Calculated properties

IrRhIn$_{2}$ intermetallic [P4/mmm] | PBEsol | volume: 16.4 Å3/atom
yttrium scandium indium nitride (YScIn$_{2}$N$_{4}$) [P4mm], (001)-plane biaxial strain: +2% | r2SCAN | volume: 13.2 Å3/atom
TiZr$_{2}$Al intermetallic [I4/mmm], lattice parameters set to ScZr$_{2}$Al values | r2SCAN | in-plane ρλ product: 12.07 10⁻¹⁶ Ω m² | c-axis resistivity scaling figure of merit (ρ$_{0λ}$): 27.86 10⁻¹⁶ Ω m²
P2O3 [R3m] | BEEF-vdW | volume: 18.1 Å3/atom [experiment: P2O3 (P21/m): volume = 16.60 Å³/atom (diffraction)]
Ga$_{4}$SeTe$_{3}$ [P3m1] | HSE06+D3 | lowest ω$_{opt}$(Γ) (< 0 if imaginary): 16.53 cm^-1
indium gallium aluminum nitride (InGa$_{3}$Al$_{2}$N$_{6}$) [C222] | PBEsol+D3(BJ) | calculated minimum direct band gap: 1.881 eV
mercury tin sulfide (HgSn$_{4}$S$_{5}$) [R$\bar{3}$m], lattice parameters set to PbSn$_{4}$S$_{5}$ values | MACE-MPA-0 (machine-learned potential) | lowest ω$_{opt}$(Γ) (< 0 if imaginary): -32.15 cm^-1
cobalt boride (CoB) [Cmcm] | HISS (remark: without LO-TO splitting) | top zone-centre optical mode: 753 cm^-1
Mo6RuCo [Pm-3] | r2SCAN | calculated density: 10.26 g/cm^3 | average nearest-neighbor distance: 2.511 angstrom | unit-cell parameter a: 4.920 angstrom | mean distance between the molybdenum site and the 14 closest atoms: 2.859 angstrom
KPS [P2$_{1}$/m] | optPBE-vdW | lowest ω$_{opt}$(Γ) (< 0 if imaginary): -82.41 cm^-1
scandium zirconium nitride (ScZrN) [P$\bar{6}$m2] | rev-vdW-DF2 | formation energy from the elements: -1.40 eV atom⁻¹
cobalt platinum silicide (Co$_{3}$PtSi$_{8}$) [Pm$\bar{3}$m] | PBEsol | volume: 13.3 Å3/atom
tin sulfide (SnS$_{2}$) [Pna2$_{1}$] | r2SCAN | lowest ω$_{opt}$(Γ) (< 0 if imaginary): 46.02 cm^-1 | average high-frequency dielectric constant: 5.166 | polarization-averaged long-wavelength refractive index: 2.273 [experiment: SnS2 (P-3m1): electronic permittivity = 5.7 (along c), refractive index = 2.16 (at 589 nm, least principal value)]
Cr3ReFe2Al2 [Fmmm] | r2SCAN | transverse acoustic velocity v$_{T}$ in polycrystalline form: 3.946 km/s | Debye temperature from elastic constants: 571.8 K
Al$_{2}$AsGaP$_{2}$ [I$\bar{4}$m2] | mBEEF | formation energy from the elements: -0.63 eV atom⁻¹
BiITe [P3m1] | r2SCAN+D3(BJ) | formation energy from the elements: -0.53 eV atom⁻¹ [experiment: formation enthalpy = -82.58 kJ/mol (298 K, EMF data of Aliev and Babanly 2008)]